1. Bi3Te2S (P-3m1): PBE+D3(BJ) length of lattice vector a 4.318 Å, c 23.24 Å, ρ_calc 8.089 g/cm³, mean distance to the closest neighbouring atom 2.992 Å; vs observed: a = 4.316, c = 23.43 Å (sulphotsumoite), density = 8.13 g/cm³ (sulphotsumoite, calculated from cell, X-ray)
2. ordered Ge0.4Si0.6 (C2/m, monoclinic): DFT-PBE length of lattice vector a 20.46 Å, unit-cell edge length b 3.948 Å, c 5.567 Å, ρ_calc 3.522 g/cm³, mean distance to the closest neighbouring atom 2.390 Å, β (conventional cell) 105.8 °
3. Ga2NP (P3m1, trigonal), (0001) biaxial strain, ε∥ = +3%, ε⊥ = 0: SevenNet-l3i5 (machine-learned potential) strain energy 17.56 meV/atom, mean in-plane stress (negative in compression) 5.658 GPa
4. Pb2CGe (P63mc): PBE+D3(BJ) N(E) within ~0.2 eV of EF 0.376 states/eV per atom
5. AgAl (R-3m, rhombohedral), +0.8% [0001] uniaxial strain: EAM (force field) (remark: doubtful: it relaxed to a cell whose proportions differ from the given one's by over 8%) strain energy 0.322 meV/atom, longitudinal stress in uniaxial tension (+) or compression (−) 0.764 GPa
6. Mo4SSe5Te2 (P3m1, trigonal), +1.6% biaxial strain parallel to (0001): PBE+D3(BJ) V/N 21 Å3/atom
7. ordered W0.5Mo0.5O3 (P4/mmm, tetragonal), at 6 GPa: HSE06@PBE theoretical minimum direct band gap 1.821 eV
8. YPt3B (Pm-3m, cubic), using the YRh3B cell parameters: DFT-r2SCAN N(E) within ~0.2 eV of EF 0.509 states/eV per atom
9. Tb3VPdC (P21): DFT-PBE formation energy per atom 0.0 eV per atom
10. LaBiSc2O6 (R32, rhombohedral): DFT-PBE hole eff. mass (directional harmonic avg.) 3.640 m_e
11. MnSb2F12, 2D sheet, uniaxial strain εyy = +1.5%, y in-plane and ⊥ shortest lattice vector: r2SCAN+rVV10 magnetic moment 0.3 μ_B/atom
12. WO2F2 (Pmc21), -2% biaxial strain in the (100) plane: DFT (LDA) theoretical E_gap 1.4 eV
13. MnFe2CuGe2 (P3m1, trigonal): MACE-MPA-0 (machine-learned potential) formation energy per atom 0.0 eV per atom
14. CaSi6 (Cmcm, orthorhombic): DFT (LDA) ρ_calc 2.763 g/cm³, mean distance to the closest neighbouring atom 2.451 Å, length of lattice vector a 4.463 Å, unit-cell edge length b 10.02 Å, c 11.21 Å, average Ca-site bond length (18 nearest neighbors) 3.304 Å; vs observed: a = 4.495 Å (single-crystal and powder X-ray diffraction, on the paper's own axes)
15. Hf3CoNi2P3 (Amm2, orthorhombic): DFT-PBEsol density of states at the Fermi level 0.573 states/eV per atom
16. LaCoPdSi2 (I-4m2, tetragonal): DFT-PBEsol N(E) within ~0.2 eV of EF 0.604 states/eV per atom, spin polarization near the Fermi level -2.68 %, largest atomic spin magnetic moment 0.946 μ_B
17. Ta2Al3C4 (P63/mmc): SevenNet-l3i5 (machine-learned potential) softest optical mode frequency at q = 0 (negative if unstable) -142.6 cm⁻¹
18. Al4Te2SeS (P3m1, trigonal), -3% biaxial strain parallel to (0001): PBE+D3(BJ) softest optical mode frequency at q = 0 (negative if unstable) 20.77 cm⁻¹
19. InGaO3 (Cm, monoclinic), +2% [010] uniaxial strain: DFT-r2SCAN (remark: doubtful: it includes the strain energy of another functional's geometry) strain energy 4.004 meV/atom
20. ordered Cd0.5Zn0.5Se (R-3m, rhombohedral): DFT-PBEsol ⟨vF⟩ 4.123 10⁵ m/s
21. Sr2NCl (R-3m, rhombohedral), +1% biaxial strain parallel to (0001): CHGNet 0.3.0+D3(BJ) (machine-learned potential) strain energy 1.235 meV/atom, mean in-plane stress (negative in compression) 0.828 GPa
22. Ti4CN3 (R-3m, rhombohedral), -1.5% biaxial strain parallel to (0001): DFT-PBE length of lattice vector a 2.972 Å, c 29.87 Å, ρ_calc 5.352 g/cm³, mean distance to the closest neighbouring atom 2.112 Å, smallest first-neighbour distance of nitrogen 2.108 Å, first-shell N bond distance (max.) 2.144 Å
23. cubic HfO2 (Fm-3m): WC effective mass of electrons 0.80 m_e
24. Ni3TeO6 (R3, rhombohedral), -1% biaxial strain parallel to (0001): DFT-r2SCAN length of lattice vector a 5.046 Å, c 13.89 Å, ρ_calc 6.500 g/cm³, mean distance to the closest neighbouring atom 1.962 Å, smallest first-neighbour distance of tellurium 1.922 Å, first-shell Te bond distance (max.) 1.968 Å; vs observed: unstrained Ni3TeO6 (R3): a = 5.106, c = 13.762 Å (295 K, X-ray powder diffraction)
25. Pb2FeSnO6 (P4/mmm): DFT-PBEsol magnetic moment 0.3 μ_B/atom
26. KZnLuH6 (P3m1): optB86b-vdW hole eff. mass (directional harmonic avg.) 0.422 m_e
27. ordered Sn0.75Ge0.25O2 (C2/m, monoclinic), -1.5% [100] uniaxial strain: HSE06@PBE theoretical E_gap 2.3 eV
28. AlBN2 (P-6m2), at 1.5 GPa: PBE+D3 hole eff. mass (directional harmonic avg.) 1.854 m_e
29. CoIn3 (P4_2/mnm, tetragonal): DFT-PBEsol formation energy per atom -0.1 eV per atom
30. ZnCd5Te6 (P31m, trigonal): PET-OMAD-S (machine-learned potential) formation energy per atom -0.4 eV per atom
31. alpha-SnSe: GW (G0W0 from PBE) theoretical E_gap 0.8 eV; vs observed: band gap = 0.9 eV (approximate)
32. HfTi5N6 (P-6m2, hexagonal): DFT-PBE V/N 10 Å3/atom